Calculated properties

Calculations on ZnTe (F-43m) with MACE-MPA-0 (machine-learned potential) yield a polycrystalline longitudinal sound velocity of 3.702 km s⁻¹, a transverse elastic wave velocity in the polycrystal of 1.955 km s⁻¹ and an elastic-constant Debye temperature TD of 209.7 K. Measurements on ZnTe (F-43m) find a longitudinal speed of sound of 3.8 km/s (298 K) and a Debye temperature of 220 K (from elastic constants, from measured elastic constants).
With DFT (PBEsol), we obtain for Pt a D(E) averaged from about 0.4 eV below to about 0.4 eV above EF of 1.474 states/eV per atom.
Calculations on Zn₅Se₂Te₃ (R3m) with DFT (PBE) (remark: doubtful: it includes the strain energy of another functional's geometry) yield an E_form of -0.52 eV atom⁻¹.
With WC, we obtain for a slab model of the (001) surface of SrSnP (about 9 Å thick, orientation given in the ordered crystal's axes, with silicon in place of the outermost tin) a WF of 4.80 eV.
Calculations on a Fe substitutional on Ni in breithauptite (NiSb) (Fe doping level: 25%) with DFT (PBE) yield a D(E) averaged from about 0.4 eV below to about 0.4 eV above EF of 0.643 states/eV per atom.
With DFT-LDA, we obtain for a (111)-oriented W surface (film 5.5 angstroms in thickness) a computed bandgap of 0.00 eV. When bulk W (Im-3m) is measured, the band gap is 0 eV (a metal, no gap).
Calculations on a Cl substitutional on O in cubic BaSnO₃ (1 out of 24) with DFT (PBE) yield a ΔE_sub of 2.28 eV.
With DFT-LDA, we obtain for a Bi substitutional on Se (next to 1 Pt and 2 Sn) in SnPtSe₄ (P2/m) (1 out of 16) a D(E) averaged from about 0.4 eV below to about 0.4 eV above EF of 0.277 states/eV per atom.
Calculations on Ti₃Mo₃C₄Si₂ (P3m1) with PET-OMAD-S (machine-learned potential) yield an elastic constant C44 of 164.0 GPa.
With DFT (PBEsol), we obtain for a Ga substitutional on Ge (site 1 of 2) in Ge₃Si₃N₈ (C2) (1 out of 6) an a of 9.380 Å, a unit-cell parameter b of 6.642 Å, a cell length c of 6.578 Å, an average bond length at the dopant site (4 nearest neighbors) of 1.909 Å and a relative change in mean atomic volume of 0.745 %.
Calculations on a neutral Te-on-Bi antisite (site 3 of 4) in Bi4Sb2Te5Se (P3m1) (36-atom cell) with r2SCAN+rVV10 (remark: doubtful) yield a total magnetization of the cell of 0.378 μB and a largest on-site spin moment of 0.068 μB.
With DFT-LDA, we obtain for a (10-10)-oriented HfN surface (P6₃/mmc) (film 5.5 angstroms in thickness) (remark: doubtful: it includes the strain energy of another functional's geometry) an E_surf of 2.44 J/m^2.